[DFT-r2SCAN] layered CrLiO2 (#166), ε = +1.6% along [0001], all other strain components zero (remark: not the ground state): direction-averaged hole mass mh (harmonic mean) = 3.590 mₑ, largest atomic spin magnetic moment = 2.873 Bohr magnetons, strain-induced change in total energy = 1.235 meV/atom, uniaxial stress (tension positive) = 3.347 GPa; vs experimental value: unstrained CrLiO2 (R-3m): ordered moment 2.68 μB (for Cr, give or take 0.13)
[r2SCAN+D3(BJ)] delta-O5PV, uniaxial strain ε = -1% along [001]: direction-averaged hole mass mh (harmonic mean) = 4.136 mₑ
[r2SCAN+D3(BJ)] C10H5ClSe3 (P-1): direction-averaged hole mass mh (harmonic mean) = 2.053 mₑ
[MS1] beta-GaS, ε = +1.5% along [11-20], all other strain components zero: direction-averaged hole mass mh (harmonic mean) = 0.574 mₑ
[r2SCAN-L] AuP2ScSe6 (#163): direction-averaged hole mass mh (harmonic mean) = 1.079 mₑ
[DFT-PBEsol] higher manganese silicide Mn4Si7, uniaxial strain ε = +0.8% along [001]: direction-averaged hole mass mh (harmonic mean) = 1.947 mₑ, strain-induced change in total energy = 0.815 meV/atom, uniaxial stress (tension positive) = 2.798 GPa
[DFT (LDA)] C5FeSe5 (#15): direction-averaged hole mass mh (harmonic mean) = 0.997 mₑ
[MS0] CaK2Se2 (#164), +1.6% (10-10) biaxial strain, out-of-plane dimension fixed (remark: doubtful): direction-averaged hole mass mh (harmonic mean) = 2.542 mₑ
[SCAN+rVV10] NaBrF2 (R-3m), at 5 GPa: direction-averaged hole mass mh (harmonic mean) = 0.971 mₑ
[DFT (LDA)] Ba2Cl2OS (#5) (remark: doubtful): direction-averaged hole mass mh (harmonic mean) = 2.323 mₑ
[MS-PBEl] C4H4I2HgN2 (#15) (remark: doubtful): direction-averaged hole mass mh (harmonic mean) = 0.912 mₑ
[r2SCAN+D3(BJ)-ATM] C5H4N2O2 (#11) (remark: doubtful): direction-averaged hole mass mh (harmonic mean) = 8.159 mₑ
[PBEsol+D3(BJ)] InSSb (#12): direction-averaged hole mass mh (harmonic mean) = 0.543 mₑ
[DFT-r2SCAN] PbBiSe2F (P4/nmm), on the lattice of BaBiSe2F (remark: doubtful): direction-averaged hole mass mh (harmonic mean) = 0.258 mₑ
[DFT-r2SCAN] BiSbOS2 (Cmc21): direction-averaged hole mass mh (harmonic mean) = 0.554 mₑ
[DFT-HSE06] GeS4Si (#82), ε_biax = -2% in the (100) plane (remark: doubtful): direction-averaged hole mass mh (harmonic mean) = 1.112 mₑ
[DFT-PBEsol] CaMgO10Ti4 (#38), uniaxial strain ε = -0.5% along [001]: direction-averaged hole mass mh (harmonic mean) = 2.261 mₑ, strain-induced change in total energy = 0.106 meV/atom, uniaxial stress (tension positive) = -0.491 GPa
[DFT (LDA)] alpha-CF4, external pressure of 2 GPa (remark: doubtful): direction-averaged hole mass mh (harmonic mean) = 6.715 mₑ
[DFT-r2SCAN] Cd4MgTe7Zn2 (#44), uniaxial strain ε = -2% along [100]: direction-averaged hole mass mh (harmonic mean) = 0.266 mₑ, strain-induced change in total energy = 2.074 meV/atom, uniaxial stress (tension positive) = -0.958 GPa
[GLLB-SC] AlPRb (#12), uniaxial strain ε = -1.6% along [010]: direction-averaged hole mass mh (harmonic mean) = 0.597 mₑ
[DFT-HSE06] Cs2F6Pb (#225), using the Cs2SnF6 cell parameters (remark: doubtful): direction-averaged hole mass mh (harmonic mean) = 5.672 mₑ
[vdW-DF-cx] Ca3GeHfO7 (#107): direction-averaged hole mass mh (harmonic mean) = 1.323 mₑ
[rSCAN] Ge4Se3Te (#6), uniaxial strain ε = -1.6% along [010]: direction-averaged hole mass mh (harmonic mean) = 0.402 mₑ
[HSE06+D3(BJ)] C5H4F2OS2 (C2/c) (remark: doubtful): direction-averaged hole mass mh (harmonic mean) = 3.765 mₑ
[DFT-r2SCAN] SbIn3Se6 (P21/m), on the lattice of SbIn3S6: direction-averaged hole mass mh (harmonic mean) = 2.139 mₑ
[DFT-r2SCAN] MgO2Zn (#156), uniaxial strain ε = +3% along [11-20] (remark: doubtful): direction-averaged hole mass mh (harmonic mean) = 0.873 mₑ
[DFT-r2SCAN] AgCdInSe3 (Cc) (remark: doubtful): direction-averaged hole mass mh (harmonic mean) = 0.160 mₑ
[PBEsol+D3(BJ)] AuBiO6Sr2 (#12): direction-averaged hole mass mh (harmonic mean) = 3.019 mₑ
[r2SCAN+D3(BJ)] C6H6N2O2Te (#2): direction-averaged hole mass mh (harmonic mean) = 2.170 mₑ
[rVV10] VS2H (R3m), +3% uniaxial strain along [1-100]: direction-averaged hole mass mh (harmonic mean) = 2.454 mₑ, strain-induced change in total energy = 6.378 meV/atom, uniaxial stress (tension positive) = 4.890 GPa
[DFT-PBEsol] HfO2 (#60), uniaxial strain ε = -0.75% along [001]: direction-averaged hole mass mh (harmonic mean) = 2.627 mₑ, strain-induced change in total energy = 0.529 meV/atom, uniaxial stress (tension positive) = -1.642 GPa
[DFT-PBEsol] Cu2HgS2SeSiTe (#1), -4.5% (001) biaxial strain, out-of-plane dimension fixed (remark: doubtful): direction-averaged hole mass mh (harmonic mean) = 0.259 mₑ